Simulation summary

| Formula | Symmetry | System | Theory | Result | experimental value |
|---|---|---|---|---|---|
| Nd2MnGaO6 | P2_1/c | - | PBE+U | lattice constant a 5.455 Å; lattice constant b 5.842 Å; lattice constant c 9.414 Å; β of the conventional cell 125.0 ° | - |
| B4NP2As | P3m1 | at a pressure of 10 GPa | r2SCAN | lattice constant a 3.058 Å; lattice constant c 10.13 Å; density 3.931 g/cm³; mean distance to the nearest neighbour 1.809 Å; shortest distance from P to its first shell of neighbours 1.885 Å; longest distance from P to its first shell of neighbours 1.942 Å | - |
| ordered InP0.25As0.25Sb0.5 | I-42m | - | r2SCAN | lattice constant a 6.287 Å; lattice constant c 25.06 Å; density 5.422 g/cm³; mean distance to the nearest neighbour 2.682 Å | - |
| Co4Ni5 | I4/mmm | - | PBEsol | lattice constant a 7.353 Å; lattice constant c 3.451 Å; density 9.420 g/cm³; mean distance to the nearest neighbour 2.419 Å | - |
| La3Cu3Sb4 | I-43d | at a pressure of 2 GPa | PBEsol | lattice constant a 9.670 Å; density 8.040 g/cm³; mean distance to the nearest neighbour 2.772 Å; shortest distance from Cu to its first shell of neighbours 2.692 Å; longest distance from Cu to its first shell of neighbours 2.961 Å; change in volume -2.364 % | La3Cu3Sb4 (I-43d) at ambient pressure: a = 9.83 Å |
| V6Cr2Mo3In | Immm | at 3 GPa | r2SCAN | lattice constant a 4.283 Å; lattice constant b 6.082 Å; lattice constant c 12.73 Å; density 8.134 g/cm³; mean distance to the nearest neighbour 2.548 Å; shortest distance from Mo to its first shell of neighbours 2.528 Å | - |
| full-Heusler ZrCo2Ga | Fm-3m | - | PBEsol | lattice constant a 5.977 Å; density 8.673 g/cm³; mean distance to the nearest neighbour 2.588 Å; shortest distance from Co to its first shell of neighbours 2.588 Å; longest distance from Co to its first shell of neighbours 2.588 Å | - |
| ordered Sc0.2In0.4Ga0.4N | Imm2 | - | PBEsol | lattice constant a 3.360 Å; lattice constant b 3.367 Å; lattice constant c 23.89 Å; density 5.951 g/cm³; mean distance to the nearest neighbour 2.031 Å | - |
| ordered In0.75Ga0.25Te0.5Se0.5 | R3m | +1.2% isotropic strain within the (0001) plane | HSE06+D3 | lattice constant a 4.161 Å; lattice constant c 51.69 Å; density 5.317 g/cm³; mean distance to the nearest neighbour 2.707 Å; shortest distance from Ga to its first shell of neighbours 2.594 Å; longest distance from Ga to its first shell of neighbours 2.636 Å | - |
| C14H18Au2Cl4N2 | C2/m | - | HSE06+D3 | lattice constant a 17.63 Å; lattice constant b 6.796 Å; lattice constant c 8.139 Å; density 2.719 g/cm³; mean distance to the nearest neighbour 1.300 Å; β of the conventional cell 110.0 ° | a = 17.773, b = 6.84, c = 8.373 Å (single crystal, 298 K, single-crystal X-ray diffraction, on the paper's own axes) |
| In6AlGaSb8 | Amm2 | - | r2SCAN | lattice constant a 9.137 Å; lattice constant b 9.131 Å; lattice constant c 12.88 Å; density 5.437 g/cm³; mean distance to the nearest neighbour 2.737 Å | - |
| Ti4O5 | I4/m | - | r2SCAN | lattice constant a 6.596 Å; lattice constant c 4.143 Å; density 5.001 g/cm³; mean distance to the nearest neighbour 2.034 Å; shortest distance from Ti to its first shell of neighbours 2.002 Å; longest distance from Ti to its first shell of neighbours 2.132 Å | a = 6.632, c = 4.156 Å (tetragonal, phase stable below 720 C, X-ray diffraction) |
| ordered TiTa0.5Nb0.5Co6 | P4/mmm | - | r2SCAN | lattice constant a 7.145 Å; lattice constant c 3.571 Å; density 9.808 g/cm³; mean distance to the nearest neighbour 2.509 Å; shortest distance from Co to its first shell of neighbours 2.495 Å; longest distance from Co to its first shell of neighbours 2.557 Å | - |
| MnTeS2 | R-3m | +2% isotropic strain within the (0001) plane | PBEsol | lattice constant a 3.417 Å; lattice constant c 23.26 Å; density 5.223 g/cm³; mean distance to the nearest neighbour 2.403 Å; shortest distance from S to its first shell of neighbours 2.316 Å; longest distance from S to its first shell of neighbours 2.316 Å | - |
| Mn2IrCo2CuAl2 | P-4m2 | P-4m2 site ordering, fraction of unlike pairs = 67% | PBEsol | lattice constant a 4.064 Å; lattice constant c 5.888 Å; density 9.178 g/cm³; mean distance to the nearest neighbour 2.499 Å | - |
| cubic perovskite CaTiO3 | - | - | r2SCAN | lattice constant a 3.858 Å; density 3.930 g/cm³; mean distance to the nearest neighbour 2.089 Å | a = 3.81 Å (perovskite (E2_1), indexed as cubic perovskite type); CaTiO3 (perovskite, Pnma): density 4 g/cm³ (approximate) |
| AlGaPbBr6 | R3 | uniaxially strained by -0.5% along [11-20] | r²SCAN+D3(BJ) | lattice constant a 6.850 Å; lattice constant c 22.27 Å; density 4.327 g/cm³; mean distance to the nearest neighbour 2.448 Å; shortest distance from Al to its first shell of neighbours 2.324 Å; longest distance from Al to its first shell of neighbours 2.435 Å | - |
| BeHg3S4 | P-43m | at 0.5 GPa | HSE06 | lattice constant a 5.632 Å; density 6.871 g/cm³; mean distance to the nearest neighbour 2.294 Å; shortest distance from Be to its first shell of neighbours 2.138 Å; longest distance from Be to its first shell of neighbours 2.138 Å; change in volume -0.732 % | - |
| CuAl2O4 spinel | - | at a pressure of 9 GPa | r2SCAN | lattice constant a 7.966 Å; density 4.771 g/cm³; mean distance to the nearest neighbour 1.890 Å; shortest distance from O to its first shell of neighbours 1.886 Å; longest distance from O to its first shell of neighbours 1.919 Å; change in volume -3.882 % | CuAl2O4 (cubic spinel, Fd-3m) at ambient pressure: a = 8.086 Å (298 K); CuAl2O4 (spinel, Fd-3m) at ambient pressure: density 4.55 g/cm³ (X-ray density) |
| orthorhombic BeSiN2 | Pna2_1 | uniaxially strained by -2.4% along [010] | PBEsol | lattice constant a 5.003 Å; lattice constant b 5.606 Å; lattice constant c 4.689 Å; density 3.288 g/cm³; mean distance to the nearest neighbour 1.736 Å; shortest distance from N to its first shell of neighbours 1.734 Å | BeSiN2 (Pna21): a = 4.977, b = 5.747, c = 4.674 Å (diffraction, on the paper's own axes); unstrained BeSiN2 (Pna21): density 3.24 g/cm³ (298 K, X-ray) |
| C8H6N2O2S4 | P-1 | at a pressure of 1.5 GPa | HSE06+D3 | lattice constant a 4.645 Å; lattice constant b 5.385 Å; lattice constant c 10.33 Å; density 1.901 g/cm³; mean distance to the nearest neighbour 1.291 Å; shortest distance from S to its first shell of neighbours 1.627 Å | C8H6N2O2S4 (P-1): a = 4.733, b = 5.627, c = 10.879 Å (single crystal, 298 K, single-crystal X-ray diffraction, on the paper's own axes) |
| LaMnOTe2 | C2/m | - | PBEsol | lattice constant a 12.00 Å; lattice constant b 4.053 Å; lattice constant c 8.992 Å; density 7.062 g/cm³; mean distance to the nearest neighbour 2.447 Å; β of the conventional cell 90.29 ° | - |
| C2Cl2FNS | P2_12_12_1 | +3.6% isotropic strain within the (001) plane | HSE06+D3 | lattice constant a 6.195 Å; lattice constant b 8.740 Å; lattice constant c 11.28 Å; density 1.740 g/cm³; mean distance to the nearest neighbour 1.456 Å; shortest distance from Cl to its first shell of neighbours 1.742 Å | C2Cl2FNS (P212121): a = 5.933, b = 8.387, c = 11.57 Å (193 K, diffraction, on the paper's own axes) |
| ordered Zn0.5Cd0.5O2 | P2_1/c | - | PBEsol | lattice constant a 5.083 Å; lattice constant b 5.092 Å; lattice constant c 5.095 Å; density 6.090 g/cm³; mean distance to the nearest neighbour 1.721 Å; β of the conventional cell 91.03 ° | - |